Q: What does HSE06 give for the v_{Mn}^{0} defect (site 2 of 2) in Cs2Mn3Te4 (space group No. 72) (cell size N_atoms = 36) (remark: not the ground state; doubtful: the k-mesh, or the interpolation on it, may be too coarse)?
A: The calculated width of the largest electronic gap close to E_F is 1.741 eV.

Task: estimate the PBEsol result for CoNi3(110) surface (space group No. 123) (3.5 Å thick).
Answer: calculated E_g 0.00 eV

Task: estimate the PET-OMat-S (machine-learned potential) result for Sc5RhAu4(110) surface (space group No. 123) (4.7 Å thick).
Answer: γ_surf 1.07 J/m2

Q: What does r2SCAN give for the C_{N} defect in HfZrN2 (space group No. 187) (25% C doping)?
A: The electronic density of states near the Fermi level (within about 0.4 eV) is 0.244 states/eV per atom.

Task: estimate the HSE12 result for the (11-20) surface of La2PtAl (space group R3m) (6.8 Å film) (remark: doubtful: it includes the strain energy of another functional's geometry).
Answer: γ_surf 1.10 J/m2

Q: What does HSE06 give for Fe8Co2Si(100) surface (space group No. 12) (20.6 Å thick) (remark: doubtful: it includes the strain energy of another functional's geometry)?
A: The γ_surf is 2.40 J/m2.

Q: What does LDA give for MnPt5As (space group No. 123)?
A: The mean atomic volume is 15.1 Å³ per atom.

Q: What does HSE06 give for the Bi_{Nb} defect in Cr2Ti3NbN6 (space group No. 156) (on 1 of 4 sublattice sites)?
A: The net spin magnetic moment per cell is 17.08 μ_B and the highest spin magnetic moment among all atomic sites is 2.600 μ_B.

Task: estimate the LDA result for S substituting for I (site 3 of 6) in MgI2 (space group P3m1) (1 in 24).
Answer: net spin magnetic moment per cell 1 μ_B and highest spin magnetic moment among all atomic sites 0.354 μ_B

Q: What does r2SCAN give for Pt7Ga2Sn(100) surface (space group No. 139) (4.0 Å thick)?
A: The electron work function is 5.12 eV.

Q: What does HSE12 give for Y2IrSi2 (space group No. 12)?
A: The electronic density of states near the Fermi level (within about 0.4 eV) is 0.422 states/eV per atom.

Task: estimate the r2SCAN+D3(BJ) result for the (010) surface of IrAsTe (space group Pca21) (18.5 Å film).
Answer: γ_surf 1.23 J/m2

Task: estimate the r2SCAN result for Zr substituting for Ti in Ti6Al2N (space group Fm-3m) (1 in 24) (remark: doubtful: the cells may differ in a second way, such as a distortion that only some of them made, so their differences needn't come from the stated change).
Answer: ΔE_sub 0.15 eV

Q: What does PET-MAD-S 1.6 (machine-learned potential) give for BaAg2Ga3 (space group No. 191)?
A: The bulk elastic modulus is 58 GPa.

Experimentally, PbS0.5Se0.5 (alloy, Fm-3m) has a band gap of 0.33 eV (300 K).
Q: What does revPBE0 give for Pb2SSe (space group No. 65)?
A: The calculated width of the largest electronic gap close to E_F is 1.540 eV and the calculated E_gap (HOMO-LUMO) is 1.540 eV.

Task: estimate the MS-B86bl result for Sb substituting for Mg in Mg6TiO8 (space group Fm-3m) (1 in 24) (remark: doubtful: it includes the strain energy of another functional's geometry).
Answer: ΔE_sub 7.22 eV

Q: What does PBEsol give for the Ge_{Bi} defect (site 1 of 2) in BiO2 (dibismuth tetroxide) (space group No. 52) (on 1 of 16 sublattice sites)?
A: The ΔE_sub is 0.67 eV.

Q: What does MACE-MPA-0 (machine-learned potential) give for BaLaAu2Zn2 (space group No. 164)?
A: The VRH shear modulus G is 18.53 GPa, the E_Hill is 49.02 GPa, the elastic modulus C11 is 80.62 GPa, the elastic modulus C12 is 41.50 GPa, the elastic modulus C13 is 33.01 GPa and the elastic modulus C33 is 52.63 GPa.

Task: estimate the r2SCAN+SOC result for In6HgTe4 (space group P-1).
Answer: electronic density of states near the Fermi level (within about 0.4 eV) 0.328 states/eV per atom

Q: What does HSE06 give for ZrTi2Nb6(010) surface (space group No. 12) (6.9 Å thick)?
A: The electronic density of states near the Fermi level (within about 0.2 eV) is 0.968 states/eV per atom.

Q: What does r2SCAN give for the Se_{Ge}^{0} defect in Y6Ge2As3Se (space group No. 2) (cell size N_atoms = 36)?
A: The mean radial displacement of the defect's first coordination shell (positive outward) is 0.043 Å and the largest displacement magnitude among host-lattice atoms is 0.092 Å.

Task: estimate the HSE12 result for the (11-20) surface of La2ZnVO6 (space group R-3) (11.1 Å film) (remark: doubtful: this k-mesh is coarse for a metal).
Answer: IP 6.21 eV

Q: What does r2SCAN give for K2HfH6 (space group P-62m)?
A: The reciprocal of the direction-averaged inverse hole effective mass is 2.470 m₀.

Task: estimate the MACE-MPA-0 (machine-learned potential) result for In2GaAs3(110) surface (space group No. 20) (11.3 Å thick).
Answer: γ_surf 0.69 J/m2